DFT results

Calculations on NiReO4 [Cmmm] with r²SCAN+U yield an E_f of -1.62 eV atom⁻¹.

Calculations on CaNiIr [P4_122] with DFT (r2SCAN) yield a total magnetic moment per atom of 0.00 μB per atom.

With DFT (r2SCAN), we obtain for UCoSi [Pnma] (no spin) a volumetric mass density of 11.97 g/cm^3, an energy of cohesion of 5.37 eV atom⁻¹ and a density of states at the Fermi level of 1.335 per eV per atom.

With r²SCAN+U+rVV10, we obtain for RbVWCl6 [Cm] a highest magnetic moment on any atom of 2.41 μ_B, a magnetization of 0.00 T and an energetic preference for ferromagnetism over the lowest-lying alternative ordering of -186 meV per magnetic atom.

Calculations on Rb2K2RuO4 [C2/m] with DFT (r2SCAN) yield a volume of 20.1 Å³ per atom.

Calculations on hafnium selenite [P2_1/c] (ion: Mn4+) with a hybrid's calculation of manganese's light (HSE06 ΔSCF on r²SCAN+U's structure, scaled to measurement) yield a Mn⁴⁺ ²E emission energy of 1.83 eV.

Calculations on LiSc2TaC2 [P6_3/mmc] with DFT (r2SCAN) yield a highest magnetic moment on any atom of 0.12 μ_B, a magnetization of 0.11 T, an unsigned degree of spin polarisation at EF of 22 % and an energetic preference for ferromagnetism over the lowest-lying alternative ordering of 15 meV per magnetic atom.

Calculations on TiIrH [P4/mmm] with DFT (r2SCAN) yield a calculated Eg of 0.00 eV.

Calculations on MnCoRh2 [Fm-3m] with DFT (r2SCAN) yield a volumetric mass density of 9.91 g/cm^3, an energy of cohesion of 4.87 eV atom⁻¹ and a density of states at the Fermi level of 0.882 per eV per atom.

With r²SCAN+D4, we obtain for lutetium chloride [R-3] a total magnetic moment per atom of 0.00 μB per atom.

With DFT (r2SCAN), we obtain for Gd(SeO3)F [P2_1/m] an E_f of -2.52 eV atom⁻¹.

Calculations on yttrium fluorosulfide [R-3m] with DFT-PBE yield a total magnetic moment per atom of 0.00 μB per atom.

Calculations on Ir5Zn6 [R-3m] with DFT (r2SCAN) yield a volume of 13.9 Å³ per atom.

With r²SCAN+rVV10, we obtain for indium(III) selenide [R3m] an elastic shear modulus of 16 GPa and an elastic modulus of 41 GPa.

Calculations on TmAgTe2 [R3m] with r²SCAN+rVV10 yield a volume of 30.9 Å³ per atom.

With r²SCANh, we obtain for PbLu2ZnO5 [Imm2] a volume of 13.2 Å³ per atom.

Calculations on KSc(SO4)2 [C2/m] with PBE0 yield an E_f of -2.16 eV atom⁻¹.

With r²SCAN+U, we obtain for Cs2SrCeI6 [C2/m] a volume of 51.4 Å³ per atom.

Calculations on NaAsS2 [P2_1/c] with hybrid DFT (HSE06) yield a calculated Eg of 2.02 eV. Experiment gives it a band gap of 2.23 eV.

Calculations on TlWCl6 [P4_2/mmc] with r²SCAN+U+rVV10 (remark: the magnetic order is undecided) yield a highest magnetic moment on any atom of 0.63 μ_B, a magnetization of 0.05 T and an energetic preference for ferromagnetism over the lowest-lying alternative ordering of 0.0 meV per magnetic atom.

With r²SCAN+rVV10, we obtain for Cs2TlSrBr5 [P2_1/m] an E_f of -1.89 eV atom⁻¹.

With r²SCAN+rVV10, we obtain for Li3Lu2As3 [R-3m] an E_f of -1.25 eV atom⁻¹.

With DFT (r2SCAN), we obtain for Li3La3Zn2Ge4 [P-3m1] an E_f of -0.67 eV atom⁻¹.

With PBEsol+DMFT at 600 K, we obtain for strontium manganite [Pm-3m] (double counting: following, kelvin: 600) a proportion of states on the magnetic ions at that gap's poorer edge of 56 %.

Calculations on Li47N11Te7 [Cm] with hybrid DFT (HSE06) yield a calculated Eg of 3.10 eV.

With hybrid DFT (HSE06), we obtain for BiMgO2Cl [P4mm] a calculated Eg of 3.42 eV.

Calculations on cesium manganese bromide [P6_3/mmc] with r²SCAN+U+rVV10 yield a highest magnetic moment on any atom of 4.54 μ_B, a magnetization of 0.00 T and an energetic preference for ferromagnetism over the lowest-lying alternative ordering of -25 meV per magnetic atom. In the lab, it shows an ordered moment of 3.5 μB (CsNiCl3 type, for Mn, 4.5 K).

Calculations on Th3Ir2AuGa3 [P-62m] with DFT (r2SCAN) yield a volumetric mass density of 12.95 g/cm^3, a ΔE vs. competing phases of 0 meV/atom, an energy of cohesion of 5.80 eV atom⁻¹ and a density of states at the Fermi level of 0.28 per eV per atom.

With DFT (r2SCAN), we obtain for Rb4NiO3 [R3] a total magnetic moment per atom of 0.25 μB per atom.

With hybrid DFT (HSE06), we obtain for LiTlO2 [I4_1/amd] a total magnetic moment per atom of 0.00 μB per atom.

Calculations on KMnSbCl6 [P312] with DFT (r2SCAN) yield an E_f of -1.50 eV atom⁻¹.

With DFT-PBEsol, we obtain for BaPt3Zn3Si2 [Cmcm] a volumetric mass density of 9.91 g/cm^3 and a density of states at the Fermi level of 0.31 per eV per atom.